* LiMgIn [Pnma]: r²SCAN share of sunlight that a flat surface absorbs 31 %, plasmonic quality −ε1/ε2 at 350 nm 1.85, reflectance at 350 nm 78 %, transmittance of daylight through a film 10 nm thick 11 %, contrast of the reflectance between polarisations at 350 nm 6 points
* Cs4BaI6 [I4/mmm]: r²SCAN volume 48.5 Å³ per atom
* LaBN2 [Cmc21]: HSE06 calculated least direct gap 3.25 eV
* defect chalcopyrite CdAl2Se4 [I-4]: r2SCAN with independent particles and rev-vdW-DF2's gap, where absorption reaches 1 per μm photon energy at which absorption reaches 1 per μm 2.04 eV
* Mn2Cu4GaAl [R-3m]: r²SCAN largest atomic moment 3.77 μB, magnetisation 0.87 T, size of the spin polarisation at Fermi level 7 %, lead of parallel spins over the best other order 32 meV per magnetic atom
* CsPbBiS3 [P3m1]: HSE06 calculated least direct gap 1.77 eV, calculated band gap with spin-orbit coupling 1.12 eV
* BaHg2Tl6 [P-31m], no spin: r2SCAN+rVV10 volume 29.3 Å³ per atom
* Y2Ti3O9 [Cc]: r²SCAN formation energy -3.56 eV per atom
* Ti3Se4 [P63/m]: r²SCAN magnetic moment 0.01 μB per atom
* NiP8 [C2/m]: r2SCAN+rVV10 formation energy -0.11 eV per atom
* LaMgNSe [P3m1]: r²SCAN largest coupling of a longitudinal thickness vibration 1.0 %, largest longitudinal piezoelectric strain coefficient 4.4 pC/N, largest longitudinal piezoelectric stress coefficient 0.32 C/m², largest transverse coefficient e31,f of a clamped film 0.43 C/m², largest longitudinal piezoelectric voltage coefficient 49.9 mV m/N, largest harvesting figure e31,f²/ε 1.4 GPa
* YBr3(ClO2)2 [C2/m]: r2SCAN+rVV10 (remark: without LO-TO splitting) highest zone-center phonon 896 cm⁻¹
* Li4(BH4)Cl3 [Cmc21]: r²SCAN (remark: without LO-TO splitting) highest zone-center phonon 2478 cm⁻¹
* HgCd2Br6 [C222]: r2SCAN+rVV10 formation energy -0.80 eV per atom
* Ba2PdP3 [P21/c]: r2SCAN+rVV10 width of the clear window above the lowest plasmon 0.00 eV, width of the hyperbolic range of photon energy 0.00 eV, chroma C* 1, lightness L* 65, redness a* 1, yellowness b* 0.00
* CaPt3P [P4mm]: r²SCAN magnetic moment 0.00 μB per atom
* Cd3Se2Br2 [Pmc21]: r2SCAN+rVV10 density 4.99 g/cm³, energy above competing phases 64 meV/atom, cohesive energy 2.57 eV/atom
* Li2CaHfF8 [I-4]: r²SCAN electronic permittivity 2.24, lowest optical vibration 120 cm⁻¹, highest vibration at Γ, with the longitudinal shift 602 cm⁻¹, frequency of Li in step with its own copies 415 cm⁻¹
* ZrNbI4 [Cm], wavelength: 633, thickness: 10: PBE+D3, from the optical spectrum plasma energy of the free electrons 1.54 eV
* double perovskite Sr2CrOsO6 [R-3]: r²SCAN magnetic moment 0.00 μB per atom; vs experimental value: saturation moment per atom = 0.022 μB (polycrystal, 4.5 K, vibrating-sample magnetometry up to 35 T)
* Hg2NI [Fd-3m]: r2SCAN+rVV10 formation energy 0.23 eV per atom
* Zr2AsN [P63/mmc]: phonons alone in PBEsol, at 300 K mean free path of electrons at 300 K 17.2 nm
* tungstic oxide [R3c]: LDA volume 13.2 Å³ per atom; vs experimental value: WO3 (P21/c): volume = 13.24 Å³/atom (diffraction)
* ThTiBr4Cl4 [I-4]: r2SCAN with spin-orbit coupling spin splitting at the valence edge in r2SCAN 37 meV, spin splitting at the conduction edge in r2SCAN 0.000 meV, valley splitting of the valence edge in r2SCAN 37 meV
* RbICl2 [Pa-3]: r2SCAN+rVV10 density 3.45 g/cm³, energy above competing phases 14 meV/atom, cohesive energy 2.55 eV/atom
* Pa5AlSb3 [P63/mcm]: r2SCAN+rVV10 largest atomic moment 0.37 μB, magnetisation 0.06 T, size of the spin polarisation at Fermi level 18 %, lead of parallel spins over the best other order 4.6 meV per magnetic atom
* zinc tetracyanoplatinate [I4/mmm]: r²SCAN magnetic moment 0.00 μB per atom
* CaB2C6 [P6/mmm]: PBEsol, quasi-harmonic to first order mean linear thermal expansion at 300 K by PBEsol 4.8 10⁻⁶/K, mean linear thermal expansion from 300 to 1000 K by PBEsol 6.3 10⁻⁶/K, mean Grüneisen parameter at 300 K by PBEsol 0.85, thermal pressure coefficient at 300 K by PBEsol 1.38 MPa/K
* Rb2MnCl4 [I4/mmm]: r2SCAN+rVV10 (remark: or more) electron mass in the heaviest direction 50 mₑ
* Zr2HI6 [Amm2]: r2SCAN, from the Fermi surface mean plasma frequency 1.61 eV
* RbHSe [P21/m]: DD-r2SCANH with spin-orbit coupling excess of the least direct gap over the band gap by DD-r2SCANH 0.00 eV
* ScBrO2 [R-3m]: r²SCAN formation energy -2.18 eV per atom